crystal; symmetry; case; expt.; theory; remark; result
F2 Pb1; #225; -; volume = 17.38 Å³/atom (diffraction); PBE; -; volume 18 Å^3/atom
Ni1 Ru1; #123; -; -; PBEsol; -; frequency of the lowest Γ-point optical mode (negative values denote imaginary frequencies) 186.5 1/cm
Cd7Si; P4/mmm; +1% uniaxial strain along [001], other dimensions held; -; PBEsol; doubtful: the k-mesh, or the interpolation on it, may be too coarse; "mean distance to the closest neighbouring atom 3.058 angstrom; shortest bond length from Si to its first coordination sphere 3.058 angstrom; distance from silicon to the furthest atom in its first coordination sphere 3.066 angstrom"
C6 Si5 Sn1; #156; -; -; PBEsol; -; volume 11 Å^3/atom
B2 CsCl; -; -; band gap = 8.3 eV; r2SCAN; doubtful; theoretical Eg 5.9 eV
Mo3 S4 Te4 W1; #6; biaxially strained by +3% in the (001) plane; -; PBE; -; theoretical Eg 0.4 eV
Co3 Fe4 Pt1; #65; -; -; r2SCAN; -; theoretical Eg 0.0 eV
Br2 Cl1 In3; #187; -; -; r2SCAN; -; hole effective mass (harmonic mean over directions) 0.296 m_0
O6 Si1 Sn1 Zn2; #146; biaxially strained by +3% in the (112̄0) plane; -; r2SCAN; -; "hole effective mass (harmonic mean over directions) 2.641 m_0; strain energy per atom 19.32 meV per atom; ⟨σ∥⟩ (tension positive) 10.32 GPa"
3C-SiC; -; biaxially strained by -1.5% in the (110) plane; unstrained SiC (F-43m): volume = 10.35 Å³/atom (diffraction); PBEsol+D3(BJ); -; volume 10 Å^3/atom
CuGaPCl; I212121; +1% biaxial strain in the (100) plane; -; PBEsol; -; volume 20 Å^3/atom
L12 TaCo₃; #221; biaxially strained by -1.5% in the (111) plane; "unstrained TaCo3 (α, Cu3Au type, Pm-3m): density = 12.25 g/cm³ (X-ray density, metastable phase, X-ray diffraction); unstrained TaCo3 (α, fcc, Pm-3m): a = 3.647 Å"; PBEsol; -; "lattice constant a 3.562 angstrom; mass per unit volume 13.15 g cm⁻³; mean distance to the closest neighbouring atom 2.499 angstrom; shortest bond length from Co to its first coordination sphere 2.499 angstrom; distance from cobalt to the furthest atom in its first coordination sphere 2.539 angstrom; perpendicular strain ε⊥ along the (111) normal 0.841 %"
Cd1 Hg2 Mg1 Te4; #25; +1.5% strain along the [001] axis, no transverse cell relaxation; -; HSE06@PBE; -; theoretical lowest direct band-gap energy E_dir 0.920 eV
Te1 Zn1; -; biaxially strained by +1.5% in the (110) plane; -; PBEsol; -; "strain energy per atom 3.749 meV per atom; ⟨σ∥⟩ (tension positive) 1.418 GPa"
O2 Sn1; -; 2D sheet; -; vdW-DF2; -; hole effective mass (harmonic mean over directions) 4.149 m_0
trigonal Se; P3221; -; volume = 26.10 Å³/atom (diffraction); LDA; doubtful: it relaxed to a cell whose proportions differ from the given one's by over 8%; volume 23 Å^3/atom
Mn1 Si2 Zr1; #31; -; -; PET-OMat-S (machine-learned potential); -; heat of formation -0.6 eV atom⁻¹
AgSi2; I4/mcm; on the lattice of CuSi2; -; PBEsol; -; "mean distance to the closest neighbouring atom 2.328 angstrom; average Ag-site bond length (10 nearest neighbors) 2.522 angstrom"
Ir2 Ni1 Pt1 Si4; #6; -; -; PBE; -; heat of formation -0.7 eV atom⁻¹
Ca3 P2; #164; -; -; LDA; -; theoretical lowest direct band-gap energy E_dir 1.863 eV
As3 B1 In2; #156; +1% strain along the [0001] axis, no transverse cell relaxation; -; PBE; -; theoretical Eg 0.0 eV
tetragonal PtS; -; -; -; r2SCAN; -; "elastic stiffness c33 322.6 GPa; elastic stiffness c44 28.86 GPa; Poisson's ratio (Hill) 0.386; vL (polycrystal) 4.350 km s⁻¹; shear sound speed (polycrystalline) 1.877 km s⁻¹; Debye temperature derived from elastic moduli 238.0 K"
hcp Ag; P63/mmc; started as hcp; -; PET-MAD-S 1.6 (machine-learned potential); -; energy per atom referenced to the P63/mmc structure 4.80 meV per atom
Mo1 Nb3 S4 Se4; #6; -; -; PBE+D3(BJ); -; heat of formation -1.0 eV atom⁻¹
S3 Sb4 Se3; #6; uniaxially strained by -0.5% along [010]; -; PET-MAD-S 1.6+D3(BJ) (machine-learned potential); -; volume 26 Å^3/atom
Co1 Ru1; #156; uniaxially strained by -0.8% along [0001]; -; PBEsol; -; "lattice constant a 2.621 angstrom; unit-cell parameter c 19.98 angstrom; mass per unit volume 11.17 g cm⁻³; mean distance to the closest neighbouring atom 2.477 angstrom; shortest bond length from Co to its first coordination sphere 2.405 angstrom; distance from cobalt to the furthest atom in its first coordination sphere 2.621 angstrom"
C15 TaCo₂; -; uniaxially strained by +3.6% along [001]; unstrained TaCo2 (Fd-3m): volume = 12.59 Å³/atom (diffraction); PBE; -; volume 13 Å^3/atom
Sr2GeTe3; P-3m1; -; -; SevenNet-0 (machine-learned potential); -; frequency of the lowest Γ-point optical mode (negative values denote imaginary frequencies) -81.72 1/cm
Hf1 O8 Ti1 Zr2; #121; uniaxially strained by +3% along [100]; -; r2SCAN; -; conduction-band effective mass 2.88 m_0
Ag1 Cu2 Sn1; #216; -; -; LDA; -; heat of formation 0.1 eV atom⁻¹
ZnIn2Se4; I-4; -2% biaxial strain in the (001) plane; unstrained ZnIn2Se4 (I-4): volume = 26.60 Å³/atom (diffraction); PET-OMAD-S (machine-learned potential); -; volume 26 Å^3/atom
Hf2 O6 Zr1; #164; -; -; PET-OMAD-S (machine-learned potential); -; volume 11 Å^3/atom